* Fe2Co2PtNi (space group P4mm): EAM (force field) K_0 204 GPa
* VS2, sheet: PBEsol work function φ 6.10 eV
* monoclinic ordered Ge1.5Si1.5N4 (space group Pm, No. 6), (100) in-plane biaxial strain of +1%: PBE cell parameter a 7.868 angstrom, unit cell dimension b 3.055 angstrom, lattice constant c 8.002 angstrom, density 4.135 g cm⁻³, average distance from each atom to its closest neighbor 1.784 angstrom, smallest first-neighbour distance of germanium 1.840 angstrom
* monoclinic intermetallic MoTiAgAl6 (space group P2, No. 3), pressurized to 7.5 GPa: PBE cell parameter a 4.828 angstrom, unit cell dimension b 6.761 angstrom, lattice constant c 4.841 angstrom, density 4.981 g cm⁻³, average distance from each atom to its closest neighbor 2.619 angstrom
* tetragonal bismuth tantalate (BiTaO4) (space group I4_1/amd, No. 141): MACE-MPA-0 (machine-learned potential) average volume per atom 16.1 Å³/atom [experimental value: BiTaO4 (Pnna): volume = 13.72 Å³/atom (diffraction)]
* tetragonal intermetallic NiCuAl4 (space group P4/mmm, No. 123): MACE-MPA-0 (machine-learned potential) ΔE_f -0.22 eV per atom
* rhombohedral potassium yttrium sulfide KYS2 (space group R-3m, No. 166), +1.5% [11-20] uniaxial strain, lateral dimensions fixed: PBEsol theoretical bandgap energy 2.20 eV [experimental value: KYS2 (R-3m): band gap = 4.01 eV (doped, band edge in photoluminescence excitation)]
* orthorhombic tungsten chromium oxide WCrO6 (space group Amm2, No. 38): rev-vdW-DF2 average volume per atom 13.6 Å³/atom
* rhombohedral sodium niobium oxide (NaNbO3) (space group R3m, No. 160), (11-20) in-plane biaxial strain of +2.4%: PBE lattice constant c 7.139 angstrom, density 4.135 g cm⁻³, average distance from each atom to its closest neighbor 2.009 angstrom, smallest first-neighbour distance of sodium 2.515 angstrom, largest Na–ligand distance in the first coordination shell 2.595 angstrom, out-of-plane strain normal to (11-20) -1.733 % [experimental value: unstrained NaNbO3 (orthorhombic, Pbcm): density = 4.55 g/cm³]
* rhombohedral ordered Ge0.25Sn0.375Si0.375 (space group R3m, No. 160), pressurized to 2 GPa: PBE+D3(BJ) DOS(E_F) 0.028 states/eV per atom
* orthorhombic yttrium scandium indium nitride YScIn2N4 (space group Pmmm, No. 47), +3% axial strain in the [001] direction: PET-MAD-S 1.6 (machine-learned potential) frequency of the lowest Γ-point optical mode (negative values denote imaginary frequencies) 103.5 cm^-1
* anatase-type SnO2 (space group I41/amd): PBE average volume per atom 14.1 Å³/atom [experimental value: SnO2 (P42/mnm): volume = 11.91 Å³/atom (diffraction)]
* MnCo2Zn7O10 (space group P3m1): PBE+U maximum atom-resolved spin moment 4.540 μB
* beta-Zn2V2O7 (space group C2/m), +2% biaxial strain in the (010) plane: PBEsol largest Zn–ligand distance in the first coordination shell 2.336 angstrom, out-of-plane strain normal to (010) -2.432 %
* trigonal Cd3SSe2 (space group P3m1, No. 156): PBE ΔE_f -0.62 eV per atom
* trigonal Si3As4 (space group P31c, No. 159), (0001) in-plane biaxial strain of -1.2%: HSE03 theoretical bandgap energy 0.63 eV
* hexagonal hafnium niobium nitride HfNb5N6 (space group P-6m2, No. 187), +2.4% axial strain in the [11-20] direction: optB86b-vdW D(E) averaged from about 0.4 eV below to about 0.4 eV above E_F 0.255 states/eV per atom
* CuPt-ordered InAs0.5Sb0.5 (space group R3m, No. 160), (11-20) in-plane biaxial strain of +1.6%: PBEsol average volume per atom 32.1 Å³/atom
* trigonal beryllium zinc sulfide BeZnS2 (space group P3m1, No. 156): MACE-MPA-0 (machine-learned potential) K_0 79 GPa
* hexagonal vanadium mononitride (VN) (space group P6_3/mmc, No. 194), input structure in space group P63/mmc: r2SCAN (remark: doubtful: it includes the strain energy of another functional's geometry) ΔE_f -1.28 eV per atom [experimental value: VN (B1, Fm-3m): formation enthalpy = -217.3 kJ/mol]
* TaWTe4, sheet, -2% biaxial strain in its plane: LDA+SOC D(E) averaged from about 0.2 eV below to about 0.2 eV above E_F 0.633 states/eV per atom
* monoclinic ordered In0.375Ga0.625N (space group Pm, No. 6): PBEsol average volume per atom 12.8 Å³/atom
* rock-salt lithium chloride, (001) in-plane biaxial strain of -1%: PBEsol average volume per atom 16.0 Å³/atom [experimental value: unstrained LiCl (Fm-3m): volume = 17.00 Å³/atom (diffraction)]
* δ-molybdenum mononitride (space group P6_3mc, No. 186), (0001) in-plane biaxial strain of +1%: rev-vdW-DF2 D(E) averaged from about 0.4 eV below to about 0.4 eV above E_F 0.388 states/eV per atom